First-principles data

Task: estimate the r2SCAN+U result for SrCaCu(PO4)2 (P-1).
Answer: max. atomic-sphere spin moment ms 0.73 Bohr magnetons

Task: estimate the r2SCAN+U result for Ba2NpVO6 (C2/m).
Answer: max. atomic-sphere spin moment ms 1.79 Bohr magnetons

Task: estimate the r2SCAN+U+rVV10 result for Al2VCl8 (C2/c).
Answer: max. atomic-sphere spin moment ms 2.50 Bohr magnetons

Task: estimate the r2SCAN+U result for KCrF4 (Cmcm).
Answer: max. atomic-sphere spin moment ms 2.37 Bohr magnetons and E(best non-AM order) − E(best AM order) -15 meV per magnetic atom

Measurements on KMnAs (P4/nmm) find an ordered moment of 4.03 μB (for Mn, at 14 K, by neutron diffraction).
Q: What does r2SCAN+rVV10 give for KMnAs (P4/nmm)?
A: The max. atomic-sphere spin moment ms is 4.06 Bohr magnetons.

Task: estimate the r²SCAN result for Li3Mg2ReO6 (C2/m).
Answer: max. atomic-sphere spin moment ms 0.91 Bohr magnetons

Task: estimate the r2SCAN+U+rVV10 result for Rb2Fe2Cl7 (C2/m).
Answer: max. atomic-sphere spin moment ms 3.71 Bohr magnetons

Q: What does r2SCAN+U give for Ba2LaCu2NbO8 (I4/mcm)?
A: The max. atomic-sphere spin moment ms is 0.59 Bohr magnetons, the average spin splitting in the highest 1 eV of occupied states is 0.001 eV, the average spin splitting in the lowest 1 eV of unoccupied states is 0.00 eV and the E(best non-AM order) − E(best AM order) is 0.0 meV per magnetic atom.